Compound; Space group; observed; Method; Shear modulus [GPa]; Young's modulus [GPa]; Poisson ratio; Density [g/cm³]; Hydrostatic bulk modulus [GPa]; Universal anisotropy index
lanthanum yttrium tantalum nitride La₃Y₂TaN₆; No. 12; -; r²SCAN; 104; 258; 0.24; 7.81; 168; 0.03
CoPtAsO₆; No. 163; -; r2SCAN+U; 83.2; 213; 0.28; 7.60; 149; 0.57
palladium aluminum germanide Pd₅AlGe; No. 123; -; r²SCAN; 63.1; 169; 0.34; 9.81; 171; 0.48
CsCl-type TmCd; Pm-3m; -; r²SCAN; 32.8; 84.4; 0.29; 9.47; 66.6; 1.7
ZrAu₂Zn₆ intermetallic; No. 12; -; r²SCAN; 33.6; 90.7; 0.35; 10.3; 98.5; 1.8
Ag₂Hg₂Te₃O₁₂; No. 14; -; r²SCAN; 29.2; 77.3; 0.33; 7.48; 65.3; 2.5
TaNb₃Mn₄ intermetallic; No. 123; -; r²SCAN; 112; 290; 0.30; 9.95; 238; 0.67
nickel boride Ni₂B; No. 140; density 7.9 g/cm³ (298 K), bulk modulus 236.8 GPa (powder, high-pressure X-ray diffraction); r²SCAN; 114; 300; 0.32; 8.32; 276; 0.14
Ti₃V₄Mo₂ intermetallic; No. 12; -; r²SCAN; 55.7; 148; 0.33; 6.57; 146; 0.45
NbMnNiPt intermetallic; No. 47; -; r²SCAN; 105; 266; 0.27; 11.9; 191; 0.66
Sc4Co3Zn; P4/mmm; -; r²SCAN; 56.9; 140; 0.23; 5.33; 86.4; 0.05
Nb₃Ru₄Cu intermetallic; No. 139; -; r²SCAN; 104; 273; 0.31; 10.3; 245; 0.04
scandium zirconium nitride Sc₆Zr₂N; No. 15; -; r²SCAN; 42.9; 108; 0.26; 3.97; 75.1; 0.17
mercury zinc telluride Hg₂ZnTe₃; No. 9; -; r2SCAN+rVV10; 16.6; 44.5; 0.34; 7.28; 46.1; 1.0
orthorhombic LaGaO₃; No. 62; density 7.208 g/cm³ (perovskite, from unit-cell volume), bulk modulus 172 GPa (isothermal equation of state from diffraction to 2.2 GPa); r²SCAN; 89.0; 229; 0.29; 7.21; 178; 0.14
YSnSi; Cmcm; -; r²SCAN; 46.4; 115; 0.24; 5.60; 69.5; 0.87